[r²SCAN+rVV10] Ge2Si (space group Imma), (100) surface, 7.9 Å film, hydrogen-capped: computed lowest direct band-gap energy E_dir = 1.423 eV
[PBE0@PBE] rhombohedral lithium indium oxide (LiInO2) (space group R-3m), (11-20) face, 9.5 Å thick: computed lowest direct band-gap energy E_dir = 3.892 eV
[HSE06@PBE] wurtzite cadmium selenide(11-20) surface, 4.3 Å thick: computed lowest direct band-gap energy E_dir = 2.950 eV [expt.: bulk CdSe (hexagonal, P63mc): band gap = 1.74 eV]
[optB88-vdW] trigonal SrZn2As2(11-20) surface (space group P-3m1), 8.5 Å thick: computed lowest direct band-gap energy E_dir = 0.919 eV
[HSE06@PBE] chalcopyrite AgGaSe2 (space group I-42d): computed lowest direct band-gap energy E_dir = 1.095 eV [expt.: band gap = 1.83 eV]
[HSE06@PBE] orthorhombic Cd3SSeTe(100) surface (space group Imm2), 6.6 Å thick: computed lowest direct band-gap energy E_dir = 1.899 eV
[HSE06+D4] monoclinic Mg3Zn2O5(100) surface (space group C2/m), 4.3 Å thick: computed lowest direct band-gap energy E_dir = 0.619 eV
[HSE06] beta-tin nitride: computed lowest direct band-gap energy E_dir = 1.400 eV [expt.: Sn3N4 (γ, spinel, Fd-3m): band gap = 1.55 eV]
[r²SCAN+rVV10] trigonal MoSTe (space group P3m1), 2D sheet, 1 monolayer: computed lowest direct band-gap energy E_dir = 1.624 eV
[PBE+D3(BJ)] monoclinic Hf3S5Se (space group Cm), 2D sheet, number of layers: 2: computed lowest direct band-gap energy E_dir = 1.044 eV [expt.: bulk Hf3S5Se (alloy, P-3m1): band gap = 1.73 eV (300 K, optical absorption edge)]
[HSE06] trigonal Sc2Ge2S5 (space group P-3m1), 2D sheet, number of layers: 2: computed lowest direct band-gap energy E_dir = 1.420 eV
[PBE+D3] 4H-silicon carbide(10-10) surface, 5.3 Å slab, dangling bonds saturated with H: computed lowest direct band-gap energy E_dir = 3.160 eV [expt.: bulk SiC (cubic, F-43m): smallest direct gap = 6.0 eV (300 K)]